Computed values

Ba4RhAg3 [R-3m] / DFT-HSE06 / calculated band gap 0.00 eV
CuNCO [#63] / rVV10 / calculated band gap 1.64 eV
Pb₄SO₇ [#146] / DFT-HSE06 / calculated band gap 0.00 eV
MnAlGe [I4mm] / HSEsol / calculated band gap 1.77 eV [lab value: MnAlGe (P4/nmm): band gap 0 eV (metallic, no gap)]
Au2CdGeS4 [I-42m] / B1WC / calculated band gap 0.37 eV
Ba₆ZrO₈ [#225] / GW (G0W0@HSE06) / calculated band gap 4.35 eV
HfZrPtS₆ [#156] / HSE06+D3(BJ) / calculated band gap 1.19 eV
Rh₈Ge [#139], (110)-plane biaxial strain: +3% / TM / calculated band gap 0.00 eV
CaLaN [P4/nmm], on the lattice of BaLaN / DFT-PBEsol / calculated band gap 0.00 eV
HfPtS₄ [#164] / DFT-PBEsol / calculated band gap 0.61 eV
ZrSnSe₂Te₂ [#164], (0001)-plane biaxial strain: -1.5% / rev-vdW-DF2 / calculated band gap 0.00 eV
SnSiTe₃ [#162], (0001) biaxial strain, ε∥ = +1.5%, ε⊥ = 0 / DFT-HSE06 / calculated band gap 0.00 eV
Ba₂OTe [#129], (001)-plane biaxial strain: -3% / DFT-HSE06 / calculated band gap 2.56 eV [lab value: unstrained Ba2OTe (P4/nmm): band gap 2.93 eV (single crystal, optical absorption edge)]
Pt₂Al [#51] / HSE12s / calculated band gap 0.00 eV
B1 GaAs, lattice parameters set to GaP values / LDA (VWN) / calculated band gap 0.00 eV [lab value: unstrained GaAs (sphalerite, F-43m): band gap 1.42 eV (298 K)]
BaCaAl₄Se₄Te₄ [#21] / HSE12 / calculated band gap 3.11 eV
SrSn₃Ti₄O₁₂ [#38], [010] axis strained uniaxially by -0.5% / M06-SX / calculated band gap 2.82 eV
POI₃ [#31], [001] axis strained uniaxially by +1.5% / HSE06+D3 (remark: doubtful: the differences between the cells may be largely numerical noise or rounding) / calculated band gap 3.20 eV
In₂GaAlAs₄ [#156], lattice parameters set to In₂GaAlP₄ values / B3PW91 / calculated band gap 1.42 eV
CsAsF₄ [#5] / DFT-HSE06 / calculated band gap 6.23 eV
Hg₂SO₄ [#13], [010] axis strained uniaxially by -2.4% / r2SCAN+D3(BJ) / calculated band gap 2.27 eV
TaMo2S3Se3 [Cm] / HSE06+D3(BJ) / calculated band gap 0.00 eV
MnFeCo₆ [#139] / DFT-HSE06 / calculated band gap 0.00 eV
Rh₄Ir [#166] / HSEsol / calculated band gap 0.00 eV